r2SCAN predicts that PrRhGe3(112) surface (#107) has a surface energy of 1.03 J/m².
r2SCAN predicts that Al2CTe (#122) has a lattice thermal conductivity along a at 300 K by the Boltzmann equation in r2SCAN of 19.50 W/(m K), a lattice thermal conductivity along b at 300 K by the Boltzmann equation in r2SCAN of 19.50 W/(m K), a lattice thermal conductivity along c at 300 K by the Boltzmann equation in r2SCAN of 22.67 W/(m K), a free path beyond which half of the heat is carried at 300 K by the Boltzmann equation in r2SCAN of 188.2 nm, a mean lattice thermal conductivity with one isotope of each element at 300 K by the Boltzmann equation in r2SCAN of 21.83 W/(m K) and a share of the heat-carrying phonons' scattering that is by four-phonon collisions at 300 K by the Boltzmann equation in r2SCAN of 3.4 %.
an optimally tuned hybrid (PBE-based, with a spin-orbit correction) predicts that LiBeAs (#129) has a computed excess of the least direct gap over the band gap, by the optimally tuned hybrid of 0.33 eV.
r2SCAN+rVV10 predicts that K3TiSe3 (C2/m) has a formation energy of -1.41 eV per atom.
r2SCAN+rVV10 gives HfTe3 (#11) a bulk modulus of 36 GPa. Measurements on HfTe3 (P21/m) find a bulk modulus of 45.3 GPa (295 K, high-pressure synchrotron powder diffraction).
r2SCAN predicts that TaAl2(012) surface (#62) has a work function of 4.30 eV.
phonons at Γ and the response to a field (r2SCAN+rVV10) gives AuGaTeS (#9) (temperature: 600, carriers: electrons, doping: 19) a static permittivity, as AMSET was given it of 10.8 and a polar phonon's effective energy of 27 meV.
DD-RSH-CAM with spin-orbit coupling predicts that InAl2F9 (#150) has a computed band gap of 12.61 eV.
phonons at Γ and the response to a field (r2SCAN+rVV10) predicts that Rb2HgSnTe4 (I-42m) has a static permittivity, as AMSET was given it of 11.3 and a polar phonon's effective energy of 15 meV.
Meep, on r2SCAN+U with the gap of HSE06 gives ZnV13O18 (#1) a wire-grid extinction ratio at 193 nm of 19.1 dB and a wire-grid transmittance at 193 nm of 36 %.
HSE06 predicts that SrCuF4 (#140) has a highest vibration at Γ, without the longitudinal shift, in HSE06 of 493 cm⁻¹, a strength of the strongest infrared line in HSE06 of 307 km/mol per formula unit, a strength per volume of all the infrared lines in HSE06 of 13.96 km/mol per Å³, a share of the strongest infrared line in the strength of all, in HSE06 of 26 % and a frequency of the strongest infrared line in HSE06 of 455 cm⁻¹.
r2SCAN gives LaCd6 (#139) (no spin) a density of 8.25 g/cm³, a cohesive energy of 1.70 eV/atom and a states at Fermi level of 0.433 per eV per atom.
HSE06 predicts that AgPtO2 (P2/m) has a computed band gap of 1.66 eV.
PBEsol+DMFT at 600 K with a fixed double counting predicts that MnFe3Si4 (#146) (double counting: fixed, bands: pbesol, kelvin: 600, wavelength: 5000) has a paramagnet's gap in DMFT's optics of 0.0 eV, a reflectance at 5000 nm by DMFT of 77 %, an absorption coefficient at 5000 nm by DMFT of 18.8 per μm, a weight of the conductivity under 0.5 eV by DMFT, as a share of the bands' of 113 %, a solar absorptance of a metal's flat surface by DMFT of 52.7 % and a daylight transmittance of a metal's 10 nm film by DMFT of 30 %.
r2SCAN predicts that Ba2MnZn2As2O2 (#139) (remark: the magnetic order is undecided) has a net magnetic moment of 0.54 μB per atom.
r2SCAN+rVV10 gives DySF (#129) a volume of 15.9 Å³ per atom.